DFT results

Calculations on intermetallic Ir4Cd (R-3m) ((0001) biaxial strain, ε = +1.5%) with LAK yield a DOS within ~0.2 eV of E_F of 0.881 states/eV per atom.

Calculations on ordered In0.5Ga0.5N (P3m1) with PBEsol yield a hole conductivity effective mass (directional harmonic mean) of 0.143 m0.

In the lab, Se (P21/c) at ambient pressure shows a volume of 30.28 Å³/atom (diffraction). Calculations on Se (Pbam) (at 1 GPa) with r2SCAN yield a volume of 25.1 Å^3/atom.

With GLLB-SC, we obtain for ordered ZnS0.75Se0.25 (Pm) a m_e* of 0.19 m0.

With LDA, we obtain for CaHgBiF (calcium mercury bismuth fluoride) (P4/nmm) a DOS within ~0.2 eV of E_F of 0.226 states/eV per atom.

With PBEsol, we obtain for intermetallic CoPt2Ni (Cmmm) a maximum distance from Pt to its first-shell neighbors of 2.673 Å.

Calculations on Ba2LaNbSe6 (barium lanthanum niobium selenide) (C2/m) with PBE yield a crystallographic density D_x of 5.208 g/cc, an average nearest-neighbor distance ⟨d_NN⟩ of 2.772 Å, a lattice parameter a of 12.93 Å, a unit-cell edge length b of 7.538 Å, a cell length c of 7.764 Å and a β (conventional cell) of 124.3 degrees.

With PBEsol, we obtain for an isolated sheet of NbTe2 (niobium ditelluride) a DOS within ~0.2 eV of E_F of 1.060 states/eV per atom.

Experimentally, GeO2 (P42/mnm) has a C44 of 161.5 GPa (rutile structure, 298 K), a Poisson's ratio of 0.26 (tetragonal), a longitudinal speed of sound of 8.56 km/s (rutile, 293 K, Hill average of single-crystal elastic constants, ultrasonic pulse), a transverse speed of sound of 4.85 km/s (rutile, polycrystal) and a Debye temperature of 870 K (tetragonal). With PBEsol, we obtain for rutile GeO2 (P42/mnm) a stiffness matrix element C44 of 142.2 GPa, a polycrystalline Poisson's ratio ν (Hill average) of 0.257, a speed of sound (longitudinal, polycrystalline) of 8.152 km s⁻¹, an aggregate shear-wave velocity V_S of 4.659 km s⁻¹ and a θ_D^el of 729.7 K.

With PBEsol, we obtain for CdAg2SiSe4 (Aem2) a formation energy per atom of -0.32 eV atom⁻¹.

With LDA, we obtain for NaTl3Li4S4 (sodium thallium lithium sulfide) (P-43m) a calculated smallest valence-to-conduction band gap at the same k-point of 1.289 eV.

With MACE-MPA-0 (machine-learned potential), we obtain for Ba2ZrPbO6 (barium zirconium lead oxide) (Fm-3m) (remark: without LO-TO splitting) a highest optical phonon frequency at Γ of 712 1/cm.

With PBE, we obtain for ordered AlP0.5As0.25Sb0.25 (Pmm2) (ε = +1.5% along [100], all other strain components zero) (remark: doubtful) an average ε_∞ of 9.695 and a static refractive index n(0) averaged over directions of 3.114.

Measurements on unstrained CdS (wurtzite, P63mc) find a band gap of 2.42 eV (at Γ). Calculations on CdS (cadmium sulphide) (P6_3mc) (lattice parameters set to CdSe values) with PBE yield a calculated smallest valence-to-conduction band gap at the same k-point of 0.912 eV.

With PBE, we obtain for Y2NiGa8 (P4/mmm) a magnetic moment per atom of 0.00 μB/atom.

Experiment gives TiO2 (P42/mnm) a Debye temperature of 781 K (from elastic constants, from Voigt-Reuss-Hill speeds of measured elastic constants). Experiment gives TiO2 (rutile, P42/mnm) a transverse speed of sound of 5.04 km/s (isotropic polycrystalline average). Calculations on titania-II with PBEsol yield an aggregate shear-wave velocity V_S of 4.494 km s⁻¹ and a θ_D^el of 692.8 K.

With PBE+D3(BJ), we obtain for ordered In0.5Ga0.5S (R3m) a hole conductivity effective mass (directional harmonic mean) of 0.308 m0, a modulus of rigidity (Hill average) of 18.80 GPa, a Young's modulus (Voigt–Reuss–Hill average) of 47.18 GPa, a stiffness matrix element C11 of 89.95 GPa and a stiffness matrix element C12 of 25.78 GPa.

Calculations on intermetallic Co2AlBi (P2_1) with PET-MAD-S 1.6 (machine-learned potential) yield a volume of 14.7 Å^3/atom.

Calculations on ScGe2SbTe5 (P3m1) with PBEsol (remark: doubtful: it includes the strain energy of another functional's geometry) yield a formation energy per atom of -0.42 eV atom⁻¹.

With r2SCAN, we obtain for ordered In0.5Ga0.25Al0.25Sb (Cm) a m_e* of 0.03 m0.

Calculations on OsSi (osmium monosilicide) (Pm-3m) with PBEsol (remark: without LO-TO splitting) yield a highest optical phonon frequency at Γ of 248 1/cm.

With optB86b-vdW, we obtain for MnHg2S3 (manganese mercury sulfide) (I-4m2) a magnetic moment per atom of 0.00 μB/atom.

Calculations on ordered Mg0.5Cd0.25Hg0.25Te (Cm) ((010) biaxial strain, ε = +1%) with PBE yield a volume of 35.9 Å^3/atom.

With PBE0, we obtain for β-tetraphosphorus pentasulfide (ε = +1.5% along [001], all other strain components zero) a calculated smallest valence-to-conduction band gap at the same k-point of 4.115 eV.

With PBE+D3(BJ), we obtain for TiCl4 (titanium(IV) chloride) (P2/c) (lattice parameters set to HfCl4 values) (remark: doubtful) a hole conductivity effective mass (directional harmonic mean) of 3.134 m0.

Calculations on ordered AlSe0.5S0.5 (P3m1) (P3m1 site ordering, fraction of unlike pairs = 0%) with r²SCAN+D3(BJ) yield a configurational energy relative to the ordered P-6m2 structure containing 33% unlike pairs of -0.028 meV per atom.

Calculations on awaruite (Ni3Fe) ((001) biaxial strain, ε = -1%) with PBEsol yield a crystallographic density D_x of 9.168 g/cc, an average nearest-neighbor distance ⟨d_NN⟩ of 2.441 Å, a shortest Ni nearest-neighbour distance of 2.441 Å, a maximum distance from Ni to its first-shell neighbors of 2.467 Å and an out-of-plane strain normal to (001) of 1.119 %.

With PET-OMat-S+D3(BJ) (machine-learned potential), we obtain for BaPbTi2O6 (barium lead titanium oxide) (I4mm) ((001) biaxial strain, ε = -0.8%) a volume of 13.0 Å^3/atom.

With WC, we obtain for SnWO5 (tin tungsten oxide) (Pmn2_1) a volume of 14.4 Å^3/atom.

With rigid-ion Morse (force field), we obtain for Ba2TiSnO6 (barium titanium tin oxide) (P4/mmm) (under uniaxial strain of +1% in the [001] direction) a strain energy of 0.712 meV per atom and a longitudinal stress in uniaxial tension (+) or compression (−) of 1.685 GPa.

Calculations on ordered Mg0.125Zn0.875O (C2/m) (+1% equibiaxial strain in (001), other strain components zero) with PET-OMAD-S (machine-learned potential) yield a strain energy of 2.203 meV per atom and a mean in-plane stress σ_∥ (positive = tensile) of 3.545 GPa.

With LDA, we obtain for CoNiAl2 (P4/mmm) (at 8 GPa) a (V − V_0)/V_0 of -3.675 %.